Calculated properties

We ran HSE06@PBE on orthorhombic SiS2 and found that its computed electronic band gap is 3.70 eV. Measurements on SiO2 (phase not stated) find a band gap of 9.0 eV (indirect). We ran PBE+D3 on SiO2 (#180) and found that its computed electronic band gap is 5.96 eV. When RhCo4 (#166) is calculated with PBEsol, the computed electronic band gap is 0.00 eV. When unstrained Cs2TeI6 (Fm-3m) is measured, the optical gap is 1.5 eV (powder, 300 K, UV-visible absorption onset). When vacancy-ordered double perovskite Cs2TeI6 (-1% [111] uniaxial strain) is calculated with PBE0@PBE, the computed electronic band gap is 2.40 eV. Experimentally, unstrained AlN (2H, P63mc) has a band gap of 6.2 eV (direct). We ran HSEsol on AlN ((10-10) plane strained biaxially by -1.6%) and found that its computed electronic band gap is 5.45 eV. When unstrained GaN (wurtzite, P63mc) is measured, the band gap is 3.4 eV (optical). We ran GW (G0W0 from PBE) on GaN ((0001) plane strained biaxially by -0.5%) and found that its computed electronic band gap is 3.16 eV. In the lab, unstrained Li2CO3 (C2/c) shows an optical gap of 7.5 eV (roughly, between 7.1 and 7.6 eV by the onset's assumed shape, at 295 K, by reflection electron energy loss spectroscopy). We ran HSE06@PBE on zabuyelite (Li2CO3) (#15) ((100)-plane biaxial strain: -2.25%, cell clamped out of plane) and found that its computed electronic band gap is 7.23 eV. When SnPb3Te4 (#160) is calculated with HSEsol, the computed electronic band gap is 0.22 eV. When Sr3As4 (#43) is calculated with HSE06@PBE, the computed electronic band gap is 1.16 eV. When Sn3SiGe5C9 (P31m) (+2% biaxial strain in the (0001) plane) is calculated with HSE06@PBE, the computed electronic band gap is 2.08 eV. When Ca2SSe (#187) is calculated with HSE06@PBE, the computed electronic band gap is 3.64 eV. When TiMoSTe3 (#156) is calculated with PBE+D2 (remark: doubtful: so small a gap may close between the k-points), the computed electronic band gap is 0.02 eV. When TiCrC2 (#166) ((11-20) plane strained biaxially by -1.5%) is calculated with PBEsol, the computed electronic band gap is 0.00 eV. We ran r2SCAN on Cs2SnGeCl6 (P4/mmm) (at 8 GPa) and found that its computed electronic band gap is 0.00 eV. Experimentally, unstrained In2O3 (bixbyite, Ia-3) has an optical gap of 3.71 eV. When In2O3 (#152) ((11-20) plane strained biaxially by +0.5%) is calculated with r2SCAN, the computed electronic band gap is 0.80 eV. When β-Ge3N4 (-0.75% [1-100] uniaxial strain) is calculated with HSE06@PBE, the computed electronic band gap is 3.67 eV. We ran HSE06 on Si2N2O (Cmc21) and found that its computed electronic band gap is 6.58 eV. When a sheet of LaI2 (+3.2% biaxial strain in its plane) is calculated with PBEsol, the computed electronic band gap is 0.00 eV. We ran r2SCAN on Ta3Ni3Ge2Si (P-6) and found that its computed electronic band gap is 0.00 eV. We ran HSE06@PBE on SiGe2N4 (#11) ((001)-plane biaxial strain: +1.5%, cell clamped out of plane) and found that its computed electronic band gap is 4.07 eV. When Cu2InGaO4 (#164) (+1.5% [0001] uniaxial strain) is calculated with HSE06+D3(BJ), the computed electronic band gap is 1.78 eV. When LuNbO4 (P-4m2) (at 16 GPa) is calculated with HSE06@PBE, the computed electronic band gap is 3.88 eV. We ran GW (G0W0 from PBE) on TiSiO4 (#65) and found that its computed electronic band gap is 2.87 eV. We ran PBEsol on Ni7Al2Si2 (#187) and found that its computed electronic band gap is 0.00 eV.